HSE06 gives trigonal BeSrSbH (P3m1, #156) (uniaxial strain ε = -3% along [0001]) a theoretical energy band gap of 2.0 eV. rMS-RPBEl gives trigonal ReWS<sub>3</sub>Te (P3m1, #156) (remark: doubtful: it includes the strain energy of another functional's geometry) a formation energy per atom of -0.3 eV per atom. r2SCAN predicts that CdHgZn2S4 (Cm) (-0.75% uniaxial strain along [010]) has a unit-cell edge length a of 14.71 angstrom, a unit-cell parameter b of 3.934 angstrom, a lattice parameter c of 6.970 angstrom, a ρ<sub>calc</sub> of 5.299 g cm⁻³, a mean nearest-neighbour distance of 2.389 angstrom and a d<sub>min</sub>(S–first shell) of 2.321 angstrom. HSE06+D3(BJ) gives orthorhombic WSnV<sub>2</sub>S<sub>8</sub> (Pmm2, #25) an electronic density of states near the Fermi level (within about 0.4 eV) of 0.192 states/eV per atom, a degree of spin polarisation around E<sub>F</sub> of 19.07 % and a highest spin moment of any atom of 1.228 μ_B. PET-OMAD-S (machine-learned potential) predicts that LiCu2VSe4 (P-42m) has a cell volume per atom of 23 Å^3/atom. HSE06 predicts that 3C-SiC (F-43m, #216) (biaxial ε<sub>∥</sub> = +3%, (111) plane) has a theoretical minimum direct band gap of 5.409 eV. As measured, unstrained SiC (3C, F-43m) has a smallest direct gap of 6.0 eV (298 K). r2SCAN gives ferroelectric TaLiO<sub>3</sub> (R3c, #161) a unit-cell edge length a of 5.137 angstrom, a lattice parameter c of 13.80 angstrom, a ρ<sub>calc</sub> of 7.452 g cm⁻³, a mean nearest-neighbour distance of 1.936 angstrom, a d<sub>min</sub>(Li–first shell) of 2.037 angstrom and a d<sub>max</sub> from Li to its first coordination shell of 2.276 angstrom. Experimentally, TaLiO3 (R3c) has a = 5.15, c = 13.756 Å (298 K, powder XRD) and a density of 7.45 g/cm³ (3m, single crystal). r2SCAN+D3(BJ) gives rhombohedral InS (R3m, #160) (lattice fixed to that of InSe) a theoretical energy band gap of 0.9 eV. When unstrained InS (β, orthorhombic, Pnnm) is measured, the band gap is 2.07 eV (indirect).